Calculated properties

RuAl5 [Pmmm]
functional: PET-OMAD-S (machine-learned potential)
cell volume per atom: 14.9 Å^3/atom

Y2LuAlS6 [R3]
functional: DFT-PBEsol
elastic-constant Debye temperature TD: 309.3 K

δ-Pd2Al3
functional: optPBE-vdW
remark: without LO-TO splitting
highest-frequency Γ mode without LO–TO splitting: 320 1/cm

iron phosphide FeP4 [C222_1, orthorhombic]
functional: DFT-HSE06
a-axis length: 4.973 angstrom
cell parameter along the b axis: 10.17 angstrom
length of lattice vector c: 5.511 angstrom
D_calc: 4.286 g/cm3
mean nearest-neighbour (NN) spacing: 2.169 angstrom
experiment: a = 5.005, b = 10.213, c = 5.53 Å (diffraction, on the paper's own axes), density 4.22 g/cm³ (orthorhombic high-pressure (p), 298 K, X-ray density)

AgSnGaF6 [P312]
functional: PET-MAD-S 1.6 (machine-learned potential)
cell volume per atom: 15.3 Å^3/atom

Sc2Pd2ZnAu intermetallic [Amm2, orthorhombic]
functional: DFT-r2SCAN
D_calc: 9.158 g/cm3
mean nearest-neighbour (NN) spacing: 2.743 angstrom
a-axis length: 4.839 angstrom
cell parameter along the b axis: 4.869 angstrom
length of lattice vector c: 8.697 angstrom
average distance from the Zn site to its 10 nearest neighbors: 2.844 angstrom

Sb2SSeTe [P2_1/m, monoclinic], under biaxial strain of +3% in the (010) plane
functional: HLE16
calculated direct gap Eg,dir: 1.048 eV

Tl2H2I3Br [Fmm2]
functional: DFT (LDA)
cell volume per atom: 28.5 Å^3/atom

Sn8SSe6Te [Cmmm, orthorhombic]
functional: r2SCAN+rVV10
calculated E_gap: 0.00 eV

Sr4As2ClBr [P2/m, monoclinic], under biaxial strain of -1% in the (100) plane
functional: rev-vdW-DF2
energy relative to the unstrained structure: 1.308 meV atom⁻¹
mean in-plane stress (negative in compression): -0.661 GPa

MgCd4S2Se3 [R3m]
functional: PET-OMAD-S+D3(BJ) (machine-learned potential)
cell volume per atom: 25.5 Å^3/atom

rubidium lithium rhodium bromide Rb2LiRhBr6 [P-3m1, trigonal]
functional: DFT-PBEsol
E_form: -1.35 eV/atom

AgAuInBS4 [I-4, tetragonal]
functional: DFT-r2SCAN
CBM effective mass: 0.15 mₑ

NaLiHgSiSe4 [I-4, tetragonal]
functional: DFT-HSE06
hole effective mass (harmonic mean over directions): 1.159 mₑ
ΔE_mix vs. I-42m Li2HgSiSe4 and I-42m Na2HgSiSe4: 11.24 meV atom⁻¹

Ti3AlN2 [P63/mmc], on the lattice of Ti3GaN2
functional: DFT-PBEsol
electronic DOS in a window of about ±0.4 eV centered on the Fermi energy: 0.438 states/eV per atom

AlBP2 [P-4m2]
functional: GW (G0W0 from PBE)
calculated E_gap: 1.32 eV